Calculated properties

PBEsol predicts that TaWMo2Si8 (I-4m2) has an average volume per atom of 13.6 A^3/atom.
PBE+D3(BJ) predicts that orthorhombic AlOCl (Pmmn) has an average volume per atom of 14.9 A^3/atom. In experiments on it, the volume is 16.71 Å³/atom (diffraction).